{"formula": "tiemannite (mercury selenide)", "experimental value": "volume = 28.15 Å³/atom (diffraction)", "xc": "HSEsol", "volume [Å³ per atom]": 28.4}
{"formula": "PbAlO(BO3)", "sg": "Pnma", "xc": "vdW-DF3-opt2", "energy of formation [eV per atom]": -2.50}
{"formula": "Ga4SnSe7", "sg": "Pc, monoclinic", "experimental value": "a = 7.577, b = 6.666, c = 13.023 Å (293 K, X-ray diffraction, on the paper's own axes)", "xc": "PBE+D3", "remark": "D3 may have made this false", "lattice constant a [Å]": 7.605, "lattice constant b [Å]": 6.666, "lattice constant c [Å]": 13.040, "cell angle β [degrees]": 106.72}
{"formula": "schafarzikite (FeSb2O4)", "xc": "B3LYP", "remark": "in its own antiferromagnetic order", "net moment [μB per atom]": 0.00}
{"formula": "LiCu3TiS4", "sg": "P-43m, cubic", "xc": "vdW-DF3-opt2", "volume [Å³ per atom]": 18.0}
{"formula": "hexagonal Pd2Ge", "xc": "r2SCAN-L", "net moment [μB per atom]": 0.00}
{"formula": "fluorite terbium dioxide", "sg": "Fm-3m, cubic", "case": "valence configuration includes 4f", "experimental value": "volume = 11.81 Å³/atom (diffraction)", "xc": "PBEsol", "volume [Å³ per atom]": 12.0}
{"formula": "monoclinic lanthanum dititanate", "experimental value": "band gap = 3.8 eV (monoclinic perovskite)", "xc": "HSEsol", "calculated least direct gap [eV]": 4.51}